Calculated properties

Crystal	Space group	Case	Method	Remark	top zone-centre optical mode [cm-1]	observed
Te₂As₂Se	R3̄m	-	rev-vdW-DF2	without LO-TO splitting	214	-
NaGeAs	R3m	-	LDA	without LO-TO splitting	274	-
Sr₄Ta₂O₉	P6₃/m	fixed Ca₄Ta₂O₉ cell	r2SCAN	without LO-TO splitting	906	-
YCu₂Al₃	P6/mmm	under +4.5% shear between [0001] and [112̄0]	MACE-MPA-0 (machine-learned potential)	without LO-TO splitting	418	-
Ir2Rh2Cu	Cm	-	PET-OMAD-S (machine-learned potential)	without LO-TO splitting	224	-
Sr₂IrCd	Cm	under biaxial strain of +2.25% in the (001) plane	r2SCAN	without LO-TO splitting	158	-
SbInF6	R-3	-	PBEsol	without LO-TO splitting	533	-
NbZn2	Immm	on the lattice of NbPd2	PBEsol	without LO-TO splitting	217	-
Sc₃CuZn₃Si₂	P6̄2m	-	PET-MAD-S 1.6 (machine-learned potential)	without LO-TO splitting	331	-
C11b Cr2Al	I4/mmm	-	PBEsol	without LO-TO splitting	397	-
Nb₅Ta	C2/m	-	PET-OMAD-S (machine-learned potential)	without LO-TO splitting	183	-
Al4NPAs2	P-42m	-2% biaxial strain in the (001) plane	PBEsol	without LO-TO splitting	522	-
HgPbSe₂	Pmc2₁	-	PET-OMat-S (machine-learned potential)	without LO-TO splitting	167	-
Ag₂CuTaTe₄	P4̄2m	3 GPa	PBEsol	without LO-TO splitting	218	-
RbLiBr2	Immm	+0.75% uniaxial strain along [100]	r2SCAN	without LO-TO splitting	369	-
AlB₂	P6/mmm	[0001] axis strained uniaxially by -1%	LDA	without LO-TO splitting	1004	unstrained AlB2 (hexagonal AlB2-type, P6/mmm): highest zone-centre phonon 980 cm⁻¹ (Raman scattering)